Computed values

formula; symmetry; case; theory; remark; cell volume per atom [Å³ per atom]; expt.
IrAl2 intermetallic; P4/mmm; -; PW91; -; 17; -
Al3P2As; P3m1; (0001) in-plane biaxial strain of +1.6%; SCAN; -; 22; -
molybdenum cobalt nickel silicide (Mo2CoNiSi8); P2/m; at 4 GPa; MACE-MPA-0 (machine-learned potential); -; 14; -
GeSi2N4; Pm; -0.8% strain applied along the [001] axis; GFN1-xTB (tight binding); -; 12; -
SrAgSF; P4/nmm; -1.2% strain applied along the [001] axis; PBEsol+D3(BJ); -; 17; -
ordered Si0.5Ge0.25Sn0.25; P3m1; -; DFT (PBE); -; 25; -
CaZn2PSb; Pmmm; -; DFT (PBEsol); -; 22; -
CdHgSTe; R3m; at 0.5 GPa; MACE-MPA-0 (machine-learned potential); -; 31; -
Cu3Mn3PSb2; P3m1; -; DFT (PBEsol); -; 17; -
sodium iron tin oxide (NaFeSn2O6); C2/c; (001) in-plane biaxial strain of -0.8%; MACE-MPA-0 (machine-learned potential); not the ground state; 14; -
zinc-blende gallium monoarsenide; -; -0.8% strain applied along the [110] axis; bond-order (force field); -; 23; unstrained GaAs (F-43m): volume 22.59 Å³/atom (diffraction)
Sc3B5N8; P3m1; -; r2SCAN+D3(BJ); -; 10; -
Co6HfZr2Si6; C2/m; +1.5% uniaxial strain along [100]; MS2; -; 13; -
TiCuSn; P63mc; -; MACE-MPA-0 (machine-learned potential); -; 17; -
ordered Mg0.5Zn0.5O; R3m; (10-10) in-plane biaxial strain of -1.5%; rigid-ion Morse (force field); -; 12; -
sapphire (aluminum(III) oxide); -; at 15 GPa; DFT-LDA; -; 8; Al2O3 (R-3c) at ambient pressure: volume 8.50 Å³/atom (diffraction)
rubidium silver iodide (RbAgI2); P-3m1; -; DFT (PBEsol); -; 35; -
lead(II) titanate (PbTiO3); P4mm; -; vdW-DF-C09; -; 12; volume 12.67 Å³/atom (158 K, diffraction)
zinc-blende gallium(III) antimonide; F-43m; -; SCAN; -; 29; -
beryllium mercury oxide (Be3HgO4); I-42m; -; r2SCAN+rVV10; -; 9; -
Co3Cu intermetallic; P-3m1; -; PET-OMat-S (machine-learned potential); -; 11; -
hafnium molybdenum titanium oxide (HfMoTi2O8); Cmm2; -; DFT (PBEsol); -; 11; -
ditantalum pentoxide (Ta2O5); Pmmn; -; PET-OMAD-S (machine-learned potential); doubtful; 14; Ta2O5 (Pmmm): volume 12.73 Å³/atom (diffraction)
moschelite (dimercury diiodide); I4/mmm; -; r2SCAN+D3(BJ); -; 36; volume 35.39 Å³/atom (diffraction)